First-principles data

L12 TiPt3 [Pm-3m] by r2SCAN, at 300 K with vibrations => volume at 300 K with vibrations by r2SCAN 15.21 Å³ per atom; vs observed: volume 14.80 Å³/atom (diffraction)
orthorhombic DyPdGa [Pnma] by r2SCAN, at 300 K with vibrations => volume at 300 K with vibrations by r2SCAN 19.62 Å³ per atom
Zn3V2O8 [Cmce] by r2SCAN, at 300 K with vibrations => volume at 300 K with vibrations by r2SCAN 11.22 Å³ per atom
TmRh4B4 [P42/nmc] by r2SCAN, at 300 K with vibrations => volume at 300 K with vibrations by r2SCAN 11.60 Å³ per atom
zinc-blende ZnSe [F-43m] by r2SCAN+rVV10, at 300 K with vibrations => volume at 300 K with vibrations by r2SCAN 22.61 Å³ per atom; vs observed: volume 22.55 Å³/atom (diffraction)
cubic ZrGe [Fm-3m] by r2SCAN+rVV10, at 300 K with vibrations => volume at 300 K with vibrations by r2SCAN 20.45 Å³ per atom
hexagonal LiNbTe2 [P63/mmc] by r2SCAN, at 300 K with vibrations => volume at 300 K with vibrations by r2SCAN 23.35 Å³ per atom
Sr2MnSi2O7 melilite by r2SCAN, at 300 K with vibrations => volume at 300 K with vibrations by r2SCAN 14.38 Å³ per atom; vs observed: volume 14.21 Å³/atom (293 K, diffraction)
Ca2MgNi3N3 [P-62m] by r2SCAN, at 300 K with vibrations => volume at 300 K with vibrations by r2SCAN 16.39 Å³ per atom
Ba2LaSbO6 [R-3] by r2SCAN, at 300 K with vibrations => volume at 300 K with vibrations by r2SCAN 16.33 Å³ per atom
TmZn3 [Pnma] by r2SCAN, at 300 K with vibrations => volume at 300 K with vibrations by r2SCAN 17.63 Å³ per atom
trigonal Fe5Co4Si3 [P3m1] by r2SCAN, at 300 K with vibrations => volume at 300 K with vibrations by r2SCAN 10.92 Å³ per atom
Li5NdB16O28 [P1] by r2SCAN, at 300 K with vibrations => volume at 300 K with vibrations by r2SCAN 9.67 Å³ per atom
orthorhombic TaNiSi [Pnma] by r2SCAN, at 300 K with vibrations => volume at 300 K with vibrations by r2SCAN 13.35 Å³ per atom
tetragonal Tl2PbSb [P4/nmm] by r2SCAN, at 300 K with vibrations => volume at 300 K with vibrations by r2SCAN 31.84 Å³ per atom
half-Heusler ZrCoSb by r2SCAN, at 300 K with vibrations => volume at 300 K with vibrations by r2SCAN 18.75 Å³ per atom